{"formula": "Mg₂Si", "sg": "#225", "observed": "volume 21.34 Å³/atom (diffraction)", "xc": "LDA", "cell volume per atom [A^3/atom]": 20.4}
{"formula": "RbCsPdC₂", "sg": "#156", "xc": "PET-OMAD-S (machine-learned potential)", "single-crystal elastic constant C44 [GPa]": 6.40, "VRH Poisson's ratio": 0.305}
{"formula": "VGe₂", "sg": "#139", "case": "+3.6% shear strain between [001] and [110]", "xc": "PBEsol+DMFT", "largest persistent d-electron local moment in the paramagnet [μ_B]": 0.212, "maximum instantaneous local moment of a d shell [μ_B]": 1.903, "mass enhancement m*/m": 1.247}
{"formula": "ordered Cs₀.₅Na₀.₅GeH₃", "sg": "#6", "xc": "LDA", "remark": "doubtful", "hole eff. mass (directional harmonic avg.) [m0]": 1.648}
{"formula": "B1 InN", "case": "+1% uniaxial strain along [111]", "observed": "unstrained InN (P63mc): volume 15.39 Å³/atom (diffraction)", "xc": "HISS", "cell volume per atom [A^3/atom]": 12.3}
{"formula": "FeSi-type RuSi", "sg": "P213", "observed": "band gap 0.31 eV (activated resistivity)", "xc": "rSCAN", "calculated energy gap [eV]": 0.29}
{"formula": "NbB₄", "sg": "#194", "xc": "TM", "ΔHf [eV atom⁻¹]": -0.25}
{"formula": "Co3NiFe4", "sg": "Im-3m", "xc": "PBEsol", "remark": "without LO-TO splitting", "highest optical phonon frequency at Γ [cm-1]": 313}
{"formula": "ordered Cd₀.₇₅Mg₀.₂₅S₀.₂₅Te₀.₇₅", "sg": "#156", "xc": "r²SCAN", "D_calc [g/cm³]": 4.992, "mean nearest-neighbor separation [Å]": 2.713, "unit-cell parameter a [Å]": 4.501, "c-axis length [Å]": 14.72, "average Mg-site bond length (4 nearest neighbors) [Å]": 2.778}
{"formula": "delafossite CuInO₂", "sg": "#166", "case": "+1.5% uniaxial strain along [11-20], other dimensions held", "xc": "r²SCAN", "calculated energy gap [eV]": 0.63}
{"formula": "Li₃PO₄", "sg": "#164", "observed": "Li3PO4 (Pnma): highest zone-centre phonon 1153 cm⁻¹ (powder, infrared absorption)", "xc": "r2SCAN+D3(BJ)", "remark": "without LO-TO splitting", "highest optical phonon frequency at Γ [cm-1]": 1053}
{"formula": "Ti2HfBi", "sg": "P4/mmm", "xc": "r²SCAN", "ΔHf [eV atom⁻¹]": -0.13}
{"formula": "MgPd₃Ni₂", "sg": "#164", "xc": "EAM (force field)", "bulk modulus K [GPa]": 128}
{"formula": "TaRuCoZn", "sg": "F-43m", "xc": "PBEsol", "single-crystal elastic constant C44 [GPa]": 119.3, "direction-averaged ωp [eV]": 1.992, "direction-averaged resistivity scaling figure of merit (ρ0λ) [10⁻¹⁶ Ω m²]": 53.53, "VRH Poisson's ratio": 0.317, "vL (polycrystal) [km/s]": 5.458, "shear sound speed (polycrystalline) [km/s]": 2.824}
{"formula": "Y3PdLiAg", "sg": "I4/mmm", "xc": "MACE-MPA-0 (machine-learned potential)", "ΔHf [eV atom⁻¹]": -0.39}
{"formula": "Cr₅Al", "sg": "#123", "xc": "LAK", "remark": "doubtful", "calculated energy gap [eV]": 0.00}
{"formula": "W₂Ru₅Cu", "sg": "#38", "xc": "PBEsol", "bulk modulus K [GPa]": 320}
{"formula": "ordered BaTe₀.₇₅S₀.₂₅", "sg": "#221", "xc": "PET-OMAD-S+D3(BJ) (machine-learned potential)", "ΔH_mix relative to BaTe (Fm3̄m) and BaS (Fm3̄m) [meV/atom]": 60.96}
{"formula": "Lu₂AsBi", "sg": "#166", "xc": "HSE06", "ΔHf [eV atom⁻¹]": -1.28}
{"formula": "ordered Mg₀.₂₅Hg₀.₇₅S₀.₅Te₀.₅", "sg": "#6", "case": "-0.8% biaxial strain in the (001) plane", "xc": "PBEsol", "cell volume per atom [A^3/atom]": 28.9}
{"formula": "ZrRhCoAl", "sg": "#216", "xc": "PBEsol", "remark": "not the ground state", "single-crystal elastic constant C12 [GPa]": 152.6, "single-crystal elastic constant C44 [GPa]": 84.28, "largest on-site spin moment [μ_B]": 0.709, "VRH Poisson's ratio": 0.343, "vL (polycrystal) [km/s]": 5.744, "shear sound speed (polycrystalline) [km/s]": 2.808}
{"formula": "CsNO2", "sg": "C2", "xc": "SevenNet-0+D3(BJ) (machine-learned potential)", "lowest zone-center optical phonon frequency (negative if imaginary) [cm-1]": 85.49}
{"formula": "SrPb₂O₂I₂", "sg": "#12", "xc": "HSE06", "calculated direct band gap [eV]": 3.454}
{"formula": "NaIrSe₂", "sg": "#166", "xc": "HSE06", "calculated energy gap [eV]": 1.74}